With vdW-DF-cx, we obtain for monoclinic LiYCl4 [C2/m] (under uniaxial strain of +2% in the [010] direction) an E(ε) − E(0) of 1.458 meV atom⁻¹ and a uniaxial normal stress (compression negative) of 0.950 GPa.

Calculations on wurtzite GaN [P63mc] (-2% biaxial strain parallel to (10-10)) with PBEsol+D3 yield a calculated minimum direct energy gap of 2.091 eV. Experiment gives unstrained GaN (2H, P63mc) a band gap of 3.4 eV.

With r2SCAN+SOC, we obtain for stannite Ag2ZnGeS4 a me* of 0.18 m_0.

Calculations on tetragonal Hf2Ir [I4/mmm] with AM05 yield an electronic density of states near the Fermi level (within about 0.2 eV) of 0.650 states/eV per atom and a Fermi velocity averaged over the Fermi surface of 4.043 10⁵ m/s.

Calculations on rhombohedral InAlP2 [R3m] (+2% biaxial strain parallel to (11-20)) with HLE17 yield a calculated Eg of 1.5 eV. When Al0.5In0.5P (alloy, F-43m) is measured, the smallest direct gap is 2.69 eV (film, 5 K).

Calculations on trigonal LaAgZnAs2 [P3m1] with DFT-LDA yield a heat of formation of -0.7 eV atom⁻¹.

With SOGGA, we obtain for monoclinic CsKO2Cl [Cm] a mean atomic volume of 26 A^3/atom.

Calculations on Ni2PdSn [P4/mmm] with DFT (PBEsol) yield a heat of formation of -0.3 eV atom⁻¹.

Calculations on chalcopyrite MgSiN2 [I-42d] (+3% biaxial strain parallel to (001)) with r2SCAN meta-GGA yield a calculated Eg of 4.2 eV. Measurements on unstrained MgSiN2 (wurtzite-type superstructure, orthorhombic, Pna21) find a band gap of 5.6 eV (powder, X-ray absorption and emission spectroscopy).

Calculations on trigonal Pd4Se3S5 [P3m1] with HSE06+D3(BJ) yield a mean atomic volume of 17 A^3/atom.

With DFT (PBEsol), we obtain for tetragonal Ir2InGe [P4/mmm] a lowest zone-center optical phonon frequency (negative if imaginary) of 50.86 1/cm.

Calculations on WIr2Ni [P4/mmm] with SOGGA yield a heat of formation of -0.1 eV atom⁻¹.

Calculations on β-ZrSi (under uniaxial strain of +1.2% in the [010] direction) with HSE06 hybrid DFT yield a calculated Eg of 0.0 eV. Experimentally, unstrained ZrSi (phase not stated) has a band gap of 0 eV (metallic, no gap).

With TPSS, we obtain for orthorhombic MgHgSe2 [Pmn21] a calculated Eg of 0.7 eV.

Calculations on PdNi2AgCu2 [Cmmm] with r2SCAN meta-GGA yield a lowest zone-center optical phonon frequency (negative if imaginary) of -62.67 1/cm.

Calculations on Al5BN6 [P31m] (+3% uniaxial strain along [0001]) with r2SCAN meta-GGA yield a length of lattice vector a of 5.210 Å, a unit-cell edge length c of 4.972 Å, a density of 3.264 g/cm³, an average nearest-neighbor distance of 1.775 Å, a shortest bond length from B to its first coordination sphere of 1.646 Å and a longest B–X distance (X = first-shell neighbor) of 1.651 Å.